How well do first-principles methods describe RbNdP4O12 (C2/c)?

### Volume
| source | value | notes |
|---|---|---|
| r²SCAN | 14.02 Å³/atom | calculated |
| experiment | 13.67 Å³/atom | diffraction |